Simulation summary

* Sr$_{3}$GaN$_{3}$ (space group P6$_{3}$/m): ensemble Monte Carlo (on r2SCAN's valleys corrected by HSE06) mean velocity of electrons over their first 50 nm at 300 kV/cm 2.81 10⁷ cm/s, drift velocity of electrons at 300 kV/cm 1.36 10⁷ cm/s
* Mg$_{2}$HgSe$_{3}$ (space group Cc): strained cells' stresses (r2SCAN+rVV10) longitudinal modulus, as AMSET was given it 72 GPa
* Ba$_{2}$Mg (space group I4/mmm): vdW-DF3-opt2 magnetic moment 0.0 μB per atom
* beta-AuSe (space group C2/m), temperature: 300, mass of: Se, mass: 197.0: Boltzmann equation in r2SCAN+rVV10, with Se's mass set to 197 (remark: without scattering by electrons) mean lattice thermal conductivity at 300 K by the Boltzmann equation in r2SCAN, with one element's mass changed 5.33 W/(m K), lattice thermal conductivity in its best direction at 300 K by the Boltzmann equation in r2SCAN, with one element's mass changed 9.93 W/(m K), lattice thermal conductivity in its worst direction at 300 K by the Boltzmann equation in r2SCAN, with one element's mass changed 1.59 W/(m K), ratio of the best direction's lattice thermal conductivity to the worst's at 300 K by the Boltzmann equation in r2SCAN, with one element's mass changed 6.23, mean lattice thermal conductivity with one isotope of each element at 300 K by the Boltzmann equation in r2SCAN, with one element's mass changed 5.42 W/(m K), lattice thermal conductivity along a at 300 K by the Boltzmann equation in r2SCAN, with one element's mass changed 1.99 W/(m K)
* BaIrIn$_{4}$ (space group Pmma): the Boltzmann equation for a metal (r2SCAN, scaled by Ziman's formula, with PBEsol's spin-orbit correction) phonon-limited resistivity at 77 K by Ziman's formula in r2SCAN, with any correction for spin-orbit coupling 7.72 μΩ cm
* PbHf(BO3)2 (space group R-3), temperature: 300: Boltzmann equation in PET-MAD, on a structure that the potential relaxed and DFT didn't mean lattice thermal conductivity at 300 K by the Boltzmann equation in a learned potential 2.58 W/(m K), lattice thermal conductivity in its best direction at 300 K by the Boltzmann equation in a learned potential 2.80 W/(m K), lattice thermal conductivity in its worst direction at 300 K by the Boltzmann equation in a learned potential 2.14 W/(m K), ratio of the best direction's lattice thermal conductivity to the worst's at 300 K by the Boltzmann equation in a learned potential 1.31, mean lattice thermal conductivity with one isotope of each element at 300 K by the Boltzmann equation in a learned potential 2.61 W/(m K), mean width of the phonons, as a share of their frequency, at 300 K by the Boltzmann equation in a learned potential 2.97 %
* BaW$_{4}$O$_{12}$ (space group Im$\bar{3}$m), temperature: 300: HSE06 share of the heat-carrying phonons' scattering that is by four-phonon collisions at 300 K by the Boltzmann equation in HSE06 10.3 %, free path beyond which half of the heat is carried at 300 K by the Boltzmann equation in HSE06 31.4 nm
* CuMg$_{2}$AlSe$_{4}$ (space group I$\bar{4}$2m): DD-r2SCANH with spin-orbit coupling computed band gap 3.3 eV
* HfAg$_{3}$ (space group P4/nmm): r2SCAN density 11.23 g/cm³, energy above competing phases 36 meV/atom, cohesive energy 3.76 eV/atom, states at Fermi level 0.39 per eV per atom
* Sc$_{4}$TiNi$_{5}$ (space group P4/mmm), (112) surface, no spin: r2SCAN work function 3.4 eV
* zinc blende beryllium polonide (space group F$\bar{4}$3m): r2SCAN formation energy -0.1 eV per atom
* Ac$_{2}$PtSe (space group R$\bar{3}$m): r2SCAN+rVV10 bulk modulus 64 GPa
* TlTmTe$_{2}$ (space group R$\bar{3}$m): an optimally tuned hybrid (PBE-based) (remark: 4f levels left out) computed excess of the least direct gap over the band gap, by the optimally tuned hybrid 1.03 eV, tuned share of exact exchange at short range 31.2 %, spread of the Wannier function that it's tuned on 4.54 Å²
* actinium nitride (space group P6$_{3}$mc): perturbation theory (r2SCAN) electronic permittivity, as AMSET was given it 6.3
* orthorhombic perovskite yttrium scandate, temperature: 300: Boltzmann equation in PET-MAD, on a structure that the potential relaxed and DFT didn't share of the lattice thermal conductivity that is tunnelling between modes at 300 K by the Boltzmann equation in a learned potential 12.42 %, share of the heat-carrying phonons' scattering that is by four-phonon collisions at 300 K by the Boltzmann equation in a learned potential 6.2 %, free path beyond which half of the heat is carried at 300 K by the Boltzmann equation in a learned potential 23.5 nm, lattice thermal conductivity along a at 300 K by the Boltzmann equation in a learned potential 3.74 W/(m K), lattice thermal conductivity along b at 300 K by the Boltzmann equation in a learned potential 4.80 W/(m K), lattice thermal conductivity along c at 300 K by the Boltzmann equation in a learned potential 5.02 W/(m K); vs observed: YScO3 (cubic sesquioxide, Ia-3): thermal conductivity 4.1 W/(m K) (single crystal, undoped)
* chalcopyrite CdSnP2 (space group I-42d): HSE06 computed band gap 1.2 eV; vs observed: band gap 1.17 eV
* Ge$_{3}$P$_{4}$ (space group P$\bar{4}$3m): r2SCANh static dielectric constant 14
* CaGa (space group Cmcm), (150) surface: r2SCAN+rVV10 work function 2.9 eV
* pseudobrookite-type Ga$_{2}$TiO$_{5}$: r2SCAN computed band gap 3.4 eV
* ZrAsTe (space group Immm), temperature: 600: r2SCAN+rVV10 share of the heat-carrying phonons' scattering that is by four-phonon collisions at 600 K by the Boltzmann equation in r2SCAN 7.2 %, free path beyond which half of the heat is carried at 600 K by the Boltzmann equation in r2SCAN 23.3 nm
* BaSr$_{3}$Ti$_{4}$O$_{12}$ (space group P4/mmm): r2SCANh, of the electrons alone, at long wavelengths birefringence 0.001, refractive index 2.305
* MgFeGaO4 (space group P4122), temperature: 300: r2SCAN+U share of the heat-carrying phonons' scattering that is by four-phonon collisions at 300 K by the Boltzmann equation in r2SCAN+U 2.6 %, free path beyond which half of the heat is carried at 300 K by the Boltzmann equation in r2SCAN+U 225.4 nm
* SrMg4Sn2 (space group P42/mnm): r2SCAN density 3.81 g/cm³, energy above competing phases 17 meV/atom, cohesive energy 2.55 eV/atom, states at Fermi level 0.38 per eV per atom
* V$_{3}$Fe (space group Pm$\bar{3}$n): r2SCAN formation energy -0.1 eV per atom